MnCo4Ga3 (R-3m), -2.4% biaxial strain in the (0001) plane
functional: r2SCAN+rVV10
electronic DOS in a window of about ±0.2 eV centered on the Fermi energy: 0.513 states/eV per atom
near-E_F spin polarization: 35.17 %
largest single-site spin moment (m_max): 3.236 μB
strain energy per atom: 18.04 meV/atom
mean in-plane stress (negative in compression): -10.69 GPa

intermetallic VPdNi (P-6m2, #187)
functional: PET-OMat-S (machine-learned potential)
lowest zone-center optical phonon frequency (negative if imaginary): -59.70 cm-1

platinum palladium nickel silicide PtPdNi2Si2 (P4mm, #99)
functional: rev-vdW-DF2
mean atomic volume: 12.8 Å³ per atom

intermetallic Ta2CoAl3 (R-3m, #166), at a pressure of 2.5 GPa
functional: r2SCAN
a: 5.038 Å
c: 11.74 Å
ρ_calc: 9.686 g/cm³
mean nearest-neighbour distance: 2.581 Å
shortest Ta nearest-neighbour distance: 2.868 Å
maximum first-shell Ta–neighbour separation r_max: 3.086 Å

copper chromium sulfide Cu2CrS4 (I-42m, #121), at a pressure of 8 GPa
functional: r2SCAN+rVV10
lowest zone-center optical phonon frequency (negative if imaginary): 100.4 cm-1

GdFe2Si2 (I4/mmm)
functional: TM
calculated band gap: 0.00 eV

copper aluminum sulfide CuAlS2 (C2, #5)
functional: PET-OMAD-S (machine-learned potential)
formation energy: -0.68 eV/atom

FeB-type HfSi
functional: SCAN+rVV10
formation energy: -0.82 eV/atom
expt.: formation enthalpy = -34 kcal/mol (298 K, listed as formation energy)

intermetallic LiScPtSn (F-43m, #216), +3% biaxial strain in (001), no Poisson relaxation
functional: r2SCAN
mean nearest-neighbour distance: 2.865 Å
shortest Sc nearest-neighbour distance: 2.865 Å
maximum first-shell Sc–neighbour separation r_max: 2.865 Å

ordered WSe1.25Te0.75 (P3m1, #156), +2% uniaxial strain parallel to [1-100]
functional: r2SCAN0
calculated band gap: 1.54 eV

intermetallic La4IrZn3 (P4/mmm, #123)
functional: r2SCAN+SOC
calculated band gap: 0.00 eV

BeCN2 (I-4m2, #119), +3% biaxial strain parallel to (001)
functional: r2SCAN
a: 3.060 Å
c: 8.495 Å
ρ_calc: 2.047 g/cm³
mean nearest-neighbour distance: 1.362 Å
shortest N nearest-neighbour distance: 1.225 Å
maximum first-shell N–neighbour separation r_max: 1.225 Å

TlTeS (P1)
functional: PBEsol
average electron effective mass: 0.19 m_e

strontium scandium sulfide SrSc2S4 (I422, #97)
functional: PET-MAD-S 1.6+D3(BJ) (machine-learned potential)
remark: without LO-TO splitting
highest optical phonon frequency at Γ: 402 cm-1

barium manganese arsenide BaMnAs (P4/nmm, #129), using the BaMnP cell parameters
functional: r2SCAN
remark: doubtful
lowest zone-center optical phonon frequency (negative if imaginary): 64.13 cm-1

Zn4PbSeTe4 (I4/mmm, #139)
functional: PET-MAD-S 1.6 (machine-learned potential)
remark: without LO-TO splitting
highest optical phonon frequency at Γ: 149 cm-1

intermetallic SrScZn2Ga2 (P-3m1, #164)
functional: r2SCAN
remark: without LO-TO splitting
highest optical phonon frequency at Γ: 226 cm-1

WNb4C2N3 (P-6m2, #187)
functional: r2SCAN
formation energy: -0.91 eV/atom

calcite-type MgCO3, at a pressure of 15 GPa
functional: PBEsol
mean atomic volume: 8.3 Å³ per atom
expt.: MgCO3 (R-3c) at ambient pressure: volume = 9.31 Å³/atom (diffraction)

thallium zirconium bromide Tl2ZrBr6 (C2/m, #12)
functional: GLLB-SC
reciprocal of the direction-averaged inverse hole effective mass: 1.788 m_e

tungsten titanium molybdenum telluride W2TiMoTe8 (P-6m2, #187), +0.75% uniaxial strain parallel to [11-20]
functional: r2SCAN+SOC
electronic DOS in a window of about ±0.4 eV centered on the Fermi energy: 0.219 states/eV per atom

potassium strontium titanium oxide KSrTi2O6 (P4/mmm, #123)
functional: r2SCAN
mean atomic volume: 12.0 Å³ per atom

intermetallic MgRh2Ga (Fm-3m, #225)
functional: PBEsol
mean atomic volume: 13.8 Å³ per atom

L21 InPd2Hf
functional: rVV10
electronic DOS in a window of about ±0.2 eV centered on the Fermi energy: 0.614 states/eV per atom
average v_F: 4.517 10⁵ m/s
G_VRH: 36.16 GPa
Young's modulus (Voigt–Reuss–Hill average): 99.99 GPa
second-order elastic constant C11: 161.5 GPa
second-order elastic constant C12: 132.3 GPa